Simulation summary

Calculations on Ti2Cl3I3 (space group Amm2) with PBE+D3(BJ) (remark: doubtful) yield a density of electronic states g(E) within roughly 0.2 eV on either side of the Fermi level of 0.571 states/eV per atom and an electron spin polarization in an energy window around EF of 49.65 %.
With PBEsol, we obtain for Sr2TiSnO6 (space group I4/m) (-0.5% biaxial strain in the (001) plane) (remark: doubtful) a harmonic average of the effective mass of holes over crystal directions of 1.797 m_0.
Calculations on Pb4SSe2Te (space group R3m) with LDA (remark: doubtful: it includes the strain energy of another functional's geometry) yield a ΔHf of -0.4 eV/atom.
Calculations on PtInAl (space group F-43m) with r2SCAN yield a ΔHf of -0.7 eV/atom.
With PBE, we obtain for MnNiGeSn (space group F-43m) a density of 7.524 g/cc, a mean nearest-neighbour (NN) spacing of 2.796 Å, a unit-cell parameter a of 6.457 Å and a mean distance between the germanium site and the 8 closest atoms of 2.796 Å.
With PBE, we obtain for MgCd2TeO6 (space group Fm-3m) a ΔHf of -1.2 eV/atom.
Calculations on rock-salt indium monoselenide (space group Fm-3m) with PBE yield a cell volume per atom of 26 Å3/atom.
With PBE, we obtain for YSc3Ga3N7 (space group I4mm) a ΔHf of -1.0 eV/atom.
With HSE06, we obtain for Cd4SSe2Te (space group Pmm2) (-1% uniaxial strain along [010]) a calculated band gap Eg of 1.1 eV.
Calculations on LaAlO3 (lanthanum aluminate) (space group Imma) with r2SCAN yield a maximum first-shell bond length around oxygen of 1.901 Å.
Calculations on GdFe4Al8 (space group I4/mmm) (-2.4% biaxial strain in the (001) plane) with MACE-MPA-0 (machine-learned potential) yield a strain-induced change in total energy of 14.45 meV/atom and a mean in-plane stress σ∥ (positive = tensile) of -6.879 GPa.
Calculations on CuSe (copper(II) selenide) (space group F-43m) with PBEsol yield a unit-cell parameter a of 5.415 Å, a density of 5.962 g/cc and a mean nearest-neighbour (NN) spacing of 2.345 Å. In experiments on CuSe (P63/mmc), the density is 5.99 g/cm³ (298 K).
Calculations on LaLuTa2O8 (space group C2) (+2% biaxial strain in the (001) plane, other dimensions held) with PBE yield a mean in-plane stress σ∥ (positive = tensile) of 5.125 GPa.
With PBEsol, we obtain for Fe5Ni (space group Cmmm) (+1% uniaxial strain along [100]) a magnetic moment of 1.9 μB per atom.
With PBEsol, we obtain for CsReS4 (space group I41/amd) a cell volume per atom of 33 Å3/atom.
Calculations on Ba2ZrTiTe6 (space group P-3m1) with PET-OMAD-S (machine-learned potential) yield a ΔHf of -1.1 eV/atom.
Calculations on Ni3Cd3Te4 (space group Pm) (-0.8% biaxial strain in the (010) plane) with PBEsol yield a maximum first-shell bond length around cadmium of 3.530 Å and an out-of-plane strain ε⊥ for the (010) orientation of 0.589 %.
Calculations on Ag2In2PF (space group P4mm) (at 10 GPa) with PET-OMAD-S (machine-learned potential) yield a cell volume per atom of 17 Å3/atom.
Calculations on TiMoCSn (space group Pmm2) with PBEsol yield a cell volume per atom of 17 Å3/atom.
Calculations on Zn2NBr (space group Pnma) (-1.2% biaxial strain in the (100) plane) with PBE yield a calculated band gap Eg of 2.1 eV. Experimentally, unstrained Zn2NBr (Pna21) has a band gap of 3.28 eV.
With LDA (VWN), we obtain for Al2AsN (space group P4/mmm) (-4.5% uniaxial strain along [100]) a density of electronic states g(E) within roughly 0.2 eV on either side of the Fermi level of 0.140 states/eV per atom.
Calculations on a sheet of WPI (-1.5% biaxial strain in its plane) with PBE yield a mean nearest-neighbour (NN) spacing of 2.567 Å, a thickness between the outermost atoms of 3.510 Å, a shortest center-to-vertex distance in the W coordination polyhedron of 2.419 Å and a maximum first-shell bond length around tungsten of 2.419 Å.
Calculations on MnZnTe2 (space group R-3m) (+2.4% uniaxial strain along [0001]) with PBEsol yield a mean transverse strain ε_trans of -1.019 %.
Calculations on KLaFeTaO6 (space group F-43m) with PW91 (remark: doubtful: the run may have ended in a false, metastable or unconverged electronic or spin state) yield a calculated band gap Eg of 0.0 eV.